First-principles data

| Crystal | Symmetry | System | experimental value | Theory | Remark | Result |
|---|---|---|---|---|---|---|
| B1 scandium mononitride | - | - | volume = 10.94 Å³/atom (diffraction) | CHGNet 0.3.0 (machine-learned potential) | - | V/N 12 Å^3/atom |
| SiGe | #166 | - | Si0.5Ge0.5 (diamond-type random alloy, Fd-3m): highest zone-centre phonon = 490 cm⁻¹ (film, 300 K, Raman scattering) | PET-OMat-S (machine-learned potential) | without LO-TO splitting | highest-frequency Γ mode without LO–TO splitting 472 1/cm |
| Cd3InAlO6 | R3m | - | - | SevenNet-l3i5 (machine-learned potential) | - | formation enthalpy -1.3 eV/atom |
| Ag$_2$Ni$_3$Sn$_2$ intermetallic | #12 | -3.6% (001) biaxial strain | - | PW91 | - | calculated band-gap energy 0.0 eV |
| TiNbO4 | I-4m2 | - | - | RPBE | - | magnetization M 0.1 Bohr magnetons per atom |
| TaNi2 | I4/mmm | +1.5% biaxial strain in the (100) plane | - | EAM (force field) | without LO-TO splitting | highest-frequency Γ mode without LO–TO splitting 256 1/cm |
| NbW2MoS8 | P3m1 | -0.8% biaxial strain in the (0001) plane | - | GFN1-xTB (tight binding) | - | V/N 17 Å^3/atom |
| K$_2$ZnZrSe$_4$ (potassium zinc zirconium selenide) | #216 | - | - | DFT-LDA | - | V/N 42 Å^3/atom |
| Hf$_3$TaNb$_2$C$_6$ (hafnium tantalum niobium carbide) | #164 | +2.4% (11-20) biaxial strain | - | GGA-PBE | - | V/N 12 Å^3/atom |
| Ta$_2$O$_5$ (tantalum(V) oxide) | #65 | applied [010]–[100] shear of +3% | - | DFT-LDA | - | directionally averaged hole effective mass (harmonic mean) 1.966 m₀; strain energy per atom 0.455 meV/atom; τ$_{shear}$ 0.388 GPa |
| WMo$_3$S$_8$ (tungsten molybdenum sulfide) | #187 | +2% biaxial strain in (0001), no Poisson relaxation | - | PBE+D3(BJ) | - | calculated minimum direct energy gap 1.356 eV |
| cubic diamond (carbon) | - | +4.5% uniaxial deformation along [001] | - | non-SCC DFTB (tight binding) | - | strain energy per atom 36.93 meV/atom; uniaxial stress (tension positive) 45.76 GPa |
| BAs (boron monoarsenide) | #187 | - | BAs (cubic, F-43m): shear modulus = 128 GPa, Young's modulus = 388 GPa (single crystal) | rev-vdW-DF2 | - | modulus of rigidity (Hill average) 39.35 GPa; E$_{Hill}$ 97.01 GPa; C11 337.6 GPa; C12 96.36 GPa; C13 -0.34 GPa |
| CdGeAs4C2 | P-6m2 | - | - | GGA-PBEsol | - | V/N 16 Å^3/atom |
| ZnSn3O4 | - | sheet, on the lattice of CdSn3O4 | - | r²SCAN | doubtful | EA 2.6 eV |
| MoSSe | - | two-dimensional crystal, +1% in-plane biaxial strain | - | GGA-PBEsol | - | electron effective mass m* 0.47 m₀ |
| CsRbI$_2$ (cesium rubidium iodide) | #164 | constrained to the CsRbBr$_2$ lattice | - | B3PW91 | - | calculated minimum direct energy gap 5.807 eV |
| SbSBr | Pnma | - | - | PBE+D3(BJ) | - | electron effective mass m* 0.38 m₀ |
| Pd$_2$GeSi | #11 | - | - | PET-OMat-S (machine-learned potential) | - | lowest optical-branch frequency at the BZ center (negative for an imaginary mode) 84.19 1/cm |
| LaAlSi | I41md | - | - | PET-OMat-S (machine-learned potential) | - | lowest optical-branch frequency at the BZ center (negative for an imaginary mode) 103.7 1/cm |
| NbHfSrBaO$_6$ | #119 | - | - | GGA-PBE | - | lattice parameter along the a axis 5.837 Å; cell length c 8.260 Å; calculated density 6.991 g/cm³; average nearest-neighbor distance ⟨d$_{NN}$⟩ 2.220 Å |
| MoNb | P4/mmm | - | - | DFT-LDA | doubtful | mean density of states in a window of roughly ±0.2 eV centred on E$_F$ 0.620 states/eV per atom; average electron speed at the Fermi level 7.598 10⁵ m/s |
| Zr$_5$TaC$_4$Si$_2$ | #164 | - | - | DFT-LDA | - | calculated density 7.215 g/cm³; average nearest-neighbor distance ⟨d$_{NN}$⟩ 2.349 Å; lattice parameter along the a axis 3.258 Å; cell length c 18.56 Å; average first-shell bond length around the Zr site 2.277 Å |
| Ga$_2$SeS | - | two-dimensional crystal | - | GGA-PBE | without LO-TO splitting | highest-frequency Γ mode without LO–TO splitting 332 1/cm |
| Ba$_2$STe | #166 | +1.5% (0001) biaxial strain | - | GGA-PBEsol | - | calculated minimum direct energy gap 1.831 eV |
| WMoSTe3 | P3m1 | - | - | DFT-LDA | - | calculated band-gap energy 0.2 eV |
| open-framework elemental silicon (Si24) | - | under an applied pressure of 2 GPa | Si (diamond, Fd-3m) at ambient pressure: hole mass = 0.5 m_e (298 K) | GFN1-xTB (tight binding) | - | directionally averaged hole effective mass (harmonic mean) 0.447 m₀ |
| Al8As7Sb | Pm | -2.4% uniaxial strain along [010] | - | r²SCAN | - | longest Sb–neighbour distance in the first coordination sphere 2.634 Å; average lateral strain 0.556 % |
| Zr$_3$TiSi$_4$ (zirconium titanium silicide) | #6 | -3% uniaxial deformation along [010] | - | r²SCAN | - | lattice parameter along the a axis 5.272 Å; b 3.641 Å; cell length c 6.992 Å; calculated density 5.368 g/cm³; average nearest-neighbor distance ⟨d$_{NN}$⟩ 2.546 Å; minimum distance from Si to its nearest neighbors 2.404 Å |
| zabuyelite (dilithium carbonate) | #15 | -2.25% (100) biaxial strain | - | GGA-PBEsol | doubtful | directionally averaged hole effective mass (harmonic mean) 5.143 m₀ |
| HfPtS4 | P2/m | -4.5% uniaxial strain along [001], other dimensions held | - | MACE-MPA-0+D3(BJ) (machine-learned potential) | without LO-TO splitting | highest-frequency Γ mode without LO–TO splitting 358 1/cm |
| LiAuTaBr$_6$ (lithium gold tantalum bromide) | #146 | constrained to the LiAuTaCl$_6$ lattice | - | rev-vdW-DF2 | - | mean density of states in a window of roughly ±0.2 eV centred on E$_F$ 0.600 states/eV per atom |